First-principles data

With GFN1-xTB (tight binding), we obtain for MnP-type nickel monosilicide (space group Pnma) (+1% biaxial strain in the (001) plane) (remark: doubtful: it relaxed to a cell whose proportions differ from the given one's by over 8%; without LO-TO splitting) a highest optical phonon frequency at Γ of 283 cm⁻¹. In the lab, NiSi (Pnma) shows a highest zone-centre phonon of 398 cm⁻¹ (film, Raman scattering at room temperature). Calculations on CaBi3 (space group Pm-3m) with PBE+D3 yield a volume per atom of 30.7 Å³/atom. Calculations on GaSc2In2N5 (space group R3m) with PBE yield an electron band mass of 0.19 mₑ. Calculations on Ba4AlGa3Si4H4 (space group P3m1) (on the lattice of Sr4AlGa3Si4H4) with PBEsol yield a minimum optical phonon frequency ω_min at the Γ point (imaginary modes negative) of 96.42 cm⁻¹. Calculations on Cs2Sn2Cl3Br3 (space group P-4m2) with rSCAN (remark: doubtful: it includes the strain energy of another functional's geometry) yield a ΔHf of -1.51 eV/atom. With r2SCAN, we obtain for LaHgAl3 (space group I4mm) an incompressibility of 77 GPa. Calculations on InGaN2 (space group P3m1) (+0.75% biaxial strain in the (0001) plane) with GFN1-xTB (tight binding) (remark: without LO-TO splitting) yield a highest optical phonon frequency at Γ of 462 cm⁻¹. Calculations on O3-NaTiS2 (space group R-3m) with MACE-MPA-0 (machine-learned potential) yield a volume per atom of 18.3 Å³/atom. Experimentally, it has a volume of 17.87 Å³/atom (diffraction). Calculations on epsilon-cobalt monosilicide (+0.5% biaxial strain in the (111) plane) with GFN1-xTB (tight binding) yield a minimum optical phonon frequency ω_min at the Γ point (imaginary modes negative) of 164.2 cm⁻¹. Calculations on Mn6ZnGeC2 (space group P4/mmm) with PBEsol yield a volume per atom of 10.7 Å³/atom. Calculations on alpha-NaFeO2-type SrHfN2 (space group R-3m) with PET-OMat-S (machine-learned potential) yield a volume per atom of 14.4 Å³/atom. Calculations on hexagonal-diamond germanium (space group P6_3/mmc) (+4.5% shear strain between [1-100] and [0001]) with HSE06 (remark: doubtful: the step to a band edge, which was taken from another method's bands, may not hold here) yield a calculated bandgap of 0.00 eV. With r2SCAN, we obtain for MnZnCr4O8 (space group I-4m2) a calculated lowest unoccupied minus highest occupied band energy on the Brillouin-zone sampling grid (can exceed the band gap, 0 if smaller than 0.1 eV) of 2.21 eV. With PBE, we obtain for Rb2SnF6 (space group P-3) (+3.6% shear strain between [0001] and [1-100]) a calculated bandgap of 5.18 eV. Calculations on Sr3ScVO6 (space group C2/c) with PBE+U yield a ΔHf of -3.22 eV/atom. Calculations on PtNi3 (space group C2/m) (+1% uniaxial strain along [001]) with PBE yield a magnetic moment per atom of 0.60 μ_B/atom. Measurements on unstrained Ni0.75Pt0.25 (alloy) find a saturation moment per atom of 0.44 μB. With SevenNet-0 (machine-learned potential), we obtain for NaLaZr2O6 (space group P4/mmm) a ΔHf of -3.12 eV/atom. With PBE, we obtain for HfZrO3Te (space group Pmm2) (remark: doubtful: it relaxed to a cell whose proportions differ from the given one's by over 8%) a ΔHf of -2.62 eV/atom. With PBEsol, we obtain for Ta2WMo2 (space group C2/m) a D(E) averaged from about 0.2 eV below to about 0.2 eV above EF of 0.497 states/eV per atom. With mBJ, we obtain for Sn5Ge3O8 (space group P4mm) (P4mm order with 50% unlike pairs) a calculated lowest direct band-gap energy E_dir of 2.119 eV. With HSE06@PBE, we obtain for TaNbO5 (space group C2/m) (-1.2% uniaxial strain along [010]) a calculated lowest direct band-gap energy E_dir of 4.138 eV. Calculations on PtLiSi (space group F-43m) (+2% biaxial strain in the (001) plane) with AM05 yield a volume per atom of 15.6 Å³/atom. With LAK, we obtain for Zr2GeSiO8 (space group Cmm2) (remark: doubtful: it includes the strain energy of another functional's geometry) a ΔHf of -2.94 eV/atom. With PBEsol, we obtain for rock-salt carborundum (space group Fm-3m) a volumetric mass density of 4.029 g/cm³, an average distance from each atom to its closest neighbor of 2.022 Å, a unit cell dimension a of 4.043 Å and a smallest separation between any silicon atom and another atom of 2.022 Å. Measurements on SiC (α (hexagonal), P63mc) find a density of 3.21 g/cm³.